DFT results

TaNi8 (I4/mmm), iron dopant on a nickel site (next to 11 Ni and 1 Ta), 1 in 24 by r2SCAN → lattice parameter along the a axis 7.556 angstrom, cell length c 3.535 angstrom, mean dopant-site bond length (CN = 12) 2.504 angstrom, lattice volume change on a per-atom basis 0.545 %
HfNbPtS6 (P3m1) by r²SCAN+D3(BJ) → lattice parameter along the a axis 3.517 angstrom, cell length c 16.99 angstrom
Sr3Sn2O7 (Cmcm) by HSE06 → lattice parameter along the a axis 20.48 angstrom, lattice parameter b 5.792 angstrom, cell length c 5.719 angstrom; vs lab value: a = 20.688, b = 5.736, c = 5.71 Å (diffraction, on the paper's own axes)
Rb3MgH5 (I4/mcm), indium dopant on a magnesium site, 1 in 4 by r2SCAN → lattice parameter along the a axis 7.951 angstrom, cell length c 12.33 angstrom, mean dopant-site bond length (CN = 4) 1.789 angstrom, lattice volume change on a per-atom basis 1.969 %
CaMg2Au2 (I4/mmm), Hf substituting for Ca, 1 in 5 by r2SCAN → lattice parameter along the a axis 4.132 angstrom, cell length c 12.61 angstrom, mean dopant-site bond length (CN = 8) 3.017 angstrom, lattice volume change on a per-atom basis -3.132 %
Mg3Hg2ZnTe6 (P3m1) by r2SCAN → lattice parameter along the a axis 4.558 angstrom, cell length c 22.32 angstrom
ordered Ti2CS0.5Se0.5 (P-6m2) by r2SCAN → lattice parameter along the a axis 3.234 angstrom, cell length c 11.42 angstrom
Eu2SiS4 (P2_1/m) by PBEsol → lattice parameter along the a axis 6.445 angstrom, lattice parameter b 6.428 angstrom, cell length c 7.900 angstrom, ∠(a, c) of the conventional cell 108.0 °; vs lab value: a = 6.524, b = 6.591, c = 8.205 Å (100 K, diffraction, on the paper's own axes)
Mg2SnGeN4 (Pmn21) by r2SCAN → lattice parameter along the a axis 6.532 angstrom, lattice parameter b 5.856 angstrom, cell length c 5.329 angstrom
ilmenite MgTiO3, tellurium dopant on a magnesium site, 1 in 8 by r2SCAN → lattice parameter along the a axis 5.117 angstrom, cell length c 13.94 angstrom, mean dopant-site bond length (CN = 6) 2.146 angstrom, lattice volume change on a per-atom basis 2.984 %
PdGa3Sn (P2_1/m) by r2SCAN → lattice parameter along the a axis 6.365 angstrom, lattice parameter b 3.940 angstrom, cell length c 7.999 angstrom, ρ_calc 7.752 g cm⁻³, nearest-neighbor distance averaged over all atoms 2.620 angstrom, ∠(a, c) of the conventional cell 111.9 °
ZnMoO4 (P2/c), antimony dopant on a molybdenum site, 1 in 4 by r2SCAN → lattice parameter along the a axis 4.666 angstrom, lattice parameter b 5.711 angstrom, cell length c 4.929 angstrom, mean dopant-site bond length (CN = 4) 1.956 angstrom, lattice volume change on a per-atom basis 0.444 %